First-principles data

According to SCAN, Heusler Co2FeSn [Fm-3m] has a density of states within about 0.2 eV of the Fermi level of 0.152 states/eV per atom, a mean Fermi velocity of 10.65 10⁵ m/s, a spin polarisation near the Fermi level of 92.25 % and a largest spin moment on one atom of 3.148 μB.

According to HSE06, LuAlCO [R-3m] has a calculated band gap of 1.29 eV.

At the r2SCAN+D3(BJ) level, Ba2LaTaO6 [C2/m] shows a lowest optical phonon at the zone centre (negative if imaginary) of 64.72 cm⁻¹, a mean electronic relative permittivity of 4.319 and a long-wavelength refractive index (mean over directions) of 2.078.

According to mBEEF, Mn2C [I4/mcm] has a density of states within about 0.2 eV of the Fermi level of 0.859 states/eV per atom, a spin polarisation near the Fermi level of 40.45 % and a largest spin moment on one atom of 2.173 μB.

According to PBEsol, ordered TiSi0.5Ge0.5 [Amm2] has a bulk modulus of 146 GPa.

At the HSE03 level, CuSeO3 [P-1] (at a pressure of 8 GPa) (remark: not the ground state) shows a net moment of 0.20 μB/atom. Measurements on CuSeO3 (Pnma) at ambient pressure find a saturation moment per atom of 0.16 μB (powder, SQUID magnetometry in 1 T).

At the PBEsol level, Pb4SnS5 [I4/mmm] shows a volume of 25.3 Å³/atom.

At the PBEsol level, CaB2SiO6 [R-3] (+2% biaxial strain in the (11-20) plane, other dimensions held) shows a lowest optical phonon at the zone centre (negative if imaginary) of 166.0 cm⁻¹, a mean electronic relative permittivity of 3.164 and a long-wavelength refractive index (mean over directions) of 1.779.

At the r2SCANh level, ordered CdS0.4Se0.6 [R3m] (+1% (0001) biaxial strain) shows a calculated smallest direct gap of 1.603 eV.

At the HSE06 level, WRuIrCu [Pmmm] shows a calculated band gap of 0.00 eV.

At the HSE06 level, BaRh2GaAs [I4mm] (+0.5% (100) biaxial strain) shows a density of states within about 0.2 eV of the Fermi level of 0.202 states/eV per atom, an energy relative to the unstrained cell of 0.423 meV/atom and a mean in-plane stress, positive in tension of 0.634 GPa.

According to rVV10, HPbSeCl [C2/m] (under biaxial strain of +3% in the (001) plane, other dimensions fixed) (remark: without LO-TO splitting) has a top optical phonon of 2258 cm-1.